When FeO4Y2 (I4/mmm) (at 2 GPa) is calculated with MACE-MPA-0 (machine-learned potential), the atomic volume is 12.5 Å³ per atom.
We ran GGA-PBEsol on Ge7Si (Cm) and found that its atomic volume is 22.6 Å³ per atom.
When CaGeIn2O6 (R3) (R3 order with 60% unlike pairs) is calculated with MACE-MPA-0 (machine-learned potential), the atomic volume is 13.3 Å³ per atom.
When ScTiPd6 (P4/mmm) (-1% biaxial strain in the (001) plane) is calculated with GGA-PBEsol, the atomic volume is 14.7 Å³ per atom.
We ran SCAN on cubic Cl3CsPb (-3% biaxial strain in the (001) plane) and found that its atomic volume is 34.2 Å³ per atom. Experimentally, unstrained Cl3CsPb (Pm-3m) has a volume of 35.22 Å³/atom (diffraction).
We ran r²SCAN on PdCo2PtGe2 (Amm2) (at 4.5 GPa) and found that its atomic volume is 13.5 Å³ per atom.
We ran r2SCAN+D3(BJ) on CuO4Re (I41cd) and found that its atomic volume is 14.6 Å³ per atom.
When TiPtSn (P63/mmc) is calculated with LAK, the atomic volume is 18.0 Å³ per atom. Experiment gives TiPtSn (F-43m) a volume of 19.48 Å³/atom (diffraction).
When BiGdPd (F-43m) is calculated with PET-OMat-S (machine-learned potential), the atomic volume is 25.9 Å³ per atom.
When ScGaAl2O6 (P-3m1) is calculated with PET-OMat-S (machine-learned potential), the atomic volume is 10.3 Å³ per atom.
We ran PET-OMat-S (machine-learned potential) on cubic GeTe (Fm-3m) and found that its atomic volume is 27.0 Å³ per atom. As measured, it has a volume of 26.81 Å³/atom (diffraction).
When Hf2Ni3V (R-3m) is calculated with DFT-LDA, the atomic volume is 13.5 Å³ per atom.